Calculated properties

With mBJ, we obtain for monoclinic PbVO3 (P21/m, No. 11) ((010)-layered antiferromagnetic order) a maximum local spin moment of 0.921 Bohr magnetons.
Calculations on monoclinic Rb2Al2BiAsH2 (Pm, No. 6) (-2.4% axial strain along [010] at fixed cross-section) with PBEsol yield an E_strained − E_unstrained of 3.210 meV per atom and a uniaxial normal stress (compression negative) of -1.645 GPa.
With vdW-DF2, we obtain for tetragonal MgY3Al2 (P4/mmm, No. 123) a volume of 25.4 Å3/atom.
With HSE06, we obtain for orthorhombic ordered MoGe0.75Sn0.25 (Amm2, No. 38) (P = 1 GPa) a DOS near E_F (about ±0.2 eV) of 0.556 states/eV per atom.
Calculations on trigonal ordered Hg0.375Zn0.625S0.625Se0.375 (P3m1, No. 156) with Stillinger-Weber (force field) yield a compression modulus of 76 GPa.
Calculations on monoclinic Na2AuGaF6 (C2/m, No. 12) ((100) biaxial strain, ε = +1%) with r2SCAN yield a m_e* of 0.87 m_0.
Calculations on trigonal HfZrPtTe6 (P3m1, No. 156) with r2SCAN-L yield a DOS near E_F (about ±0.2 eV) of 0.232 states/eV per atom.
With PBEsol, we obtain for orthorhombic neodymium gallium oxide ((001) biaxial strain, ε = +3%) a maximum local spin moment of 2.831 Bohr magnetons, an E_strained − E_unstrained of 14.93 meV per atom and an avg. in-plane stress (+ = tension) of 6.940 GPa. In experiments on unstrained NdGaO3 (Pnma), the ordered moment is 1.1 μB (for Nd, powder neutron diffraction).
Calculations on rhombohedral ScCuO2 ((11-20) biaxial strain, ε = +4.5%) with PET-MAD-S 1.6 (machine-learned potential) yield an E_strained − E_unstrained of 50.10 meV per atom and an avg. in-plane stress (+ = tension) of 13.09 GPa.
Calculations on tetragonal MgIrLi2 (P4/mmm, No. 123) with optB86b-vdW (remark: without LO-TO splitting) yield a highest-frequency Γ mode without LO–TO splitting of 448 cm⁻¹.
Calculations on tetragonal ordered Cs1.5Rb0.5O (P-4m2, No. 115) with r2SCAN yield a hole conductivity effective mass (directional harmonic mean) of 2.503 m_0.
With PBEsol, we obtain for monoclinic La4AgAuGe4 (Cm, No. 8) a volume of 24.2 Å3/atom.